DFT results

ilmenite magnesium metastannate was studied in r²SCAN+rVV10, where its theoretical E_gap equals 3.54 eV. When MgSnO3 (phase not stated) is measured, the optical gap is 3.38 eV (film, direct allowed, spray-deposited from 1:1 Mg:Sn solution, annealed at 500 C, Tauc plot).
A (131)-oriented surface of Ca1 Ge3 La1 [Cmcm] was studied in r2SCAN meta-GGA, where its work function equals 3.58 eV.
Co4 Fe1 Pr1 [P-6m2] was studied in r2SCAN meta-GGA (remark: 4f moments left out), where its largest local moment equals 2.91 Bohr magnetons, its μ_0M equals 1.20 T, its absolute value of the spin polarization at E_F equals 53 % and its FM stabilisation energy against the most favourable competing order equals 72 meV per magnetic atom.
Within r2SCAN meta-GGA, a (110)-oriented surface of C1 Ga1 Ti3 [Pm-3m] is found to have a work function of 2.65 eV.
Li3Ni5O10 [P1] was studied in r²SCAN+U, where its ΔE_f equals -1.26 eV per atom.
A (114)-oriented surface of Al2 Mn5 Si1 [I4/mmm] was studied in RPBE, where its E_ad of H using RPBE equals -0.71 eV, its E_ad of N using RPBE equals -0.72 eV and its RPBE adsorption energy difference E_ads(H) − E_ads(N) equals 0.012 eV.
Within HSE06 hybrid DFT, Ag3 Bi1 Te4 [P-1] is found to have a theoretical direct band gap of 0.61 eV and a theoretical energy gap including spin-orbit interaction of 0.11 eV.
Within r2SCAN meta-GGA, O8 Sr3 Ti3 [C2/m] (remark: the magnetic order is undecided) is found to have a largest local moment of 0.35 Bohr magnetons, a μ_0M of 0.13 T, an absolute value of the spin polarization at E_F of 80 % and a FM stabilisation energy against the most favourable competing order of 4 meV per magnetic atom.
Within r2SCAN meta-GGA, Ba1 Sb2 Zn2 [Pnma] is found to have a mass per unit volume of 6.09 g cm⁻³, an energy above the lowest-energy combination of other phases of -65 meV/atom and a crystal binding energy relative to isolated atoms of 2.69 eV per atom.
Ca4 Sb3 [I-43d] was studied in r²SCAN+rVV10, where its mass per unit volume equals 4.17 g cm⁻³, its energy above the lowest-energy combination of other phases equals 25 meV/atom, its crystal binding energy relative to isolated atoms equals 3.65 eV per atom and its electronic DOS g(E_F) equals 0.74 per eV per atom.
Within r2SCAN meta-GGA, a (112)-oriented surface of In5 Pd1 Pr1 [P4/mmm] is found to have a specific surface energy of 0.72 J m-2.
Ge3 Nb1 Ta4 [I4/mcm] was studied in r2SCAN meta-GGA, where its elastic shear modulus equals 106 GPa and its Young modulus equals 272 GPa.
NaGaGe2O6 clinopyroxene was studied in r²SCAN+rVV10, where its mean atomic volume equals 11.2 Å³ per atom. Experimentally, it has a volume of 11.46 Å³/atom (293 K, diffraction).
Within the study of a defect (r²SCAN+rVV10, against HSE06's band edges), As replacing Se in S3 Sb4 Se3 [Pmc2_1] is found to have a defect formation energy E_f (E_F at midgap, most favorable chemical potentials) of 0.55 eV.
Cu1 Ge4 Hf4 [Pnma] was studied in r2SCAN meta-GGA, where its total magnetic moment per atom equals 0.00 μ_B/atom.
diindium pentatelluride [C2/m] was studied in r²SCAN+rVV10, where its total magnetic moment per atom equals 0.00 μ_B/atom.
W on Zr's site in Zr5Ti7O24 [Pc] was studied in the study of a defect in HSE06 (with r²SCAN's lattice and size correction), where its HSE06 donor ionization energy equals 0.91 eV, its acceptor transition level of the defect above the valence band maximum (HSE06) equals 4.11 eV and its deepest defect level from the nearest band edge (HSE06) equals 1.32 eV.
Within r²SCAN+U, a (1-10)-oriented surface of Cr2 Li4 O16 Ti3 V3 [P1] (on: cation) is found to have an energy of adsorption of NH3 at a metal or metalloid ion site of -1.13 eV.
Within HSE06 hybrid DFT, La3 O6 Y1 [R-3] is found to have a mean atomic volume of 17.4 Å³ per atom.
Within r2SCAN meta-GGA, a (103)-oriented surface of Cu2 Hf1 [I4/mmm] is found to have a work function of 4.24 eV.
Fe5 Pd7 [P4/mmm] was studied in r2SCAN meta-GGA, where its total magnetic moment per atom equals 1.53 μ_B/atom.
Within HSE06 hybrid DFT, Bi1 Ge3 Li1 Te5 [Cm] is found to have a theoretical E_gap of 0.95 eV.
Hf1 Mg4 N4 [P-1] was studied in r2SCAN meta-GGA, where its mass per unit volume equals 4.83 g cm⁻³, its energy above the lowest-energy combination of other phases equals 113 meV/atom and its crystal binding energy relative to isolated atoms equals 4.74 eV per atom.
Zr7TaC8 [Fm-3m] was studied in r2SCAN meta-GGA, where its elongation of the Wulff shape equals 1, its flatness of the equilibrium crystal habit equals 1, its fractional area of the dominant set of symmetry-equivalent faces on the Wulff polyhedron equals 100 %, its weighted surface energy γ̄ (Wulff shape) equals 1.675 J m-2, its E_form (5 nm NP) equals -0.786 eV per atom and its degree of sphericity of the equilibrium crystal habit equals 0.81.